DFT results

1. Al4Sb3P (P-43m): DFT (PBEsol) (remark: without LO-TO splitting) top optical phonon 363 cm⁻¹
2. ordered Ge$_{0.5}$Si$_{0.5}$CrTe$_{3}$ (R3), shear strain of +1.5% between the [1$\bar{1}$00] and [11$\bar{2}$0] directions: rVV10 mean distance to the nearest neighbour 2.596 Å, shortest distance from Ge to its first shell of neighbours 2.369 Å, longest distance from Ge to its first shell of neighbours 2.661 Å
3. ordered Cd$_{0.2}$Mg$_{0.8}$S$_{0.2}$Se$_{0.8}$ (Imm2): PET-OMat-S (machine-learned potential) shear modulus (Hill average) 15.86 GPa, Young's modulus (Hill average) 42.72 GPa, Poisson's ratio (Hill average) 0.347, longitudinal speed of sound in a polycrystal 4.421 km/s, transverse speed of sound in a polycrystal 2.141 km/s, elastic Debye temperature 239.5 K
4. GaAl2P3 (I-4m2), -2% biaxial strain in the (100) plane: GFN1-xTB (tight binding) energy relative to the unstrained cell 7.719 meV/atom, mean in-plane stress, positive in tension -2.937 GPa
5. ordered GaSe$_{0.5}$S$_{0.5}$, sheet: DFT (PBE) (remark: doubtful) ionization potential 6.13 eV
6. GeSi5N8 (Pm): PET-OMat-S (machine-learned potential) volume 10.9 Å³ per atom
7. YIn$_{2}$AlN$_{4}$ (I$\bar{4}$m2): DFT (r2SCAN) (remark: doubtful) hole mass (harmonic mean over directions) 1.155 m_e
8. ZrSi$_{2}$C$_{3}$ (I$\bar{4}$m2): PET-OMat-S (machine-learned potential) volume 12.4 Å³ per atom
9. Mg$_{3}$ZnCd$_{2}$S$_{3}$Se$_{3}$ (Cm): DFT (PBE) mean electron mass 0.17 electron masses
10. ZrTaSi$_{4}$ (F222), +3% strain along [001], no Poisson relaxation: DFT (PBEsol) density of states within about 0.2 eV of the Fermi level 0.252 states/eV per atom, energy relative to the unstrained cell 16.09 meV/atom, uniaxial stress, positive in tension 10.99 GPa
11. Si$_{6}$Ge$_{5}$Sn (P3m1), -1% [0001] uniaxial strain: DFT (PBEsol) lattice constant a 3.979 Å, lattice constant c 19.36 Å, density 4.069 g/cm³, mean distance to the nearest neighbour 2.405 Å, shortest distance from Ge to its first shell of neighbours 2.391 Å, longest distance from Ge to its first shell of neighbours 2.535 Å
12. Ni4SiGe (P-6m2), on the lattice of Pd4SiGe: DFT (r2SCAN) density of states within about 0.2 eV of the Fermi level 0.762 states/eV per atom
13. WTaS3Se (P3m1): PBE+D3(BJ) density of states within about 0.2 eV of the Fermi level 0.407 states/eV per atom, shear modulus (Hill average) 38.25 GPa, Young's modulus (Hill average) 94.80 GPa, elastic constant C11 212.1 GPa, elastic constant C12 54.06 GPa, elastic constant C13 9.02 GPa
14. InS, sheet, lattice fixed to that of InSe: HSE06@PBE ionization potential 6.61 eV
15. NbTiV$_{2}$O$_{8}$ (Pm): DFT (PBE) net moment 0.25 μB per atom
16. ordered K$_{0.5}$Li$_{0.5}$TaO$_{3}$ (R3), under 6 GPa: DFT (PBEsol) hole mass (harmonic mean over directions) 2.236 m_e
17. ordered TiS$_{1.5}$Se$_{0.5}$, sheet, uniaxial strain of +1% parallel to the shortest primitive vector: MACE-MPA-0 (machine-learned potential) energy relative to the unstrained cell 0.692 meV/atom, uniaxial stress, positive in tension 0.670 N/m
18. Mg$_{2}$ZrVS$_{6}$ (R3): DFT (r2SCAN) (remark: doubtful: it includes the strain energy of another functional's geometry) energy of formation -1.44 eV per atom
19. MnFePd$_{3}$Ni$_{3}$ (P4mm), ε$_{biax}$ = -1.5% in the (001) plane: DFT (PBEsol) strain normal to the (001) plane 1.859 %
20. L10 NiCu: DFT (PBEsol) volume 10.8 Å³ per atom
21. RuNiAl$_{2}$ (P4/mmm), +1.6% biaxial strain in (001), no Poisson relaxation: MACE-MPA-0 (machine-learned potential) energy relative to the unstrained cell 8.714 meV/atom, mean in-plane stress, positive in tension 6.500 GPa
22. PbTiO$_{3}$ (Pm$\bar{3}$m): hybrid DFT (HSE06) calculated smallest direct gap 2.680 eV
23. TaVO5 (I4mm): DFT (PBE) volume 17.2 Å³ per atom [lab value: TaVO5 (Pnma): volume 16.19 Å³/atom (diffraction)]
24. HfZrVO6 (P3m1): r²SCAN+rVV10 (remark: doubtful: it includes the strain energy of another functional's geometry) energy of formation -3.33 eV per atom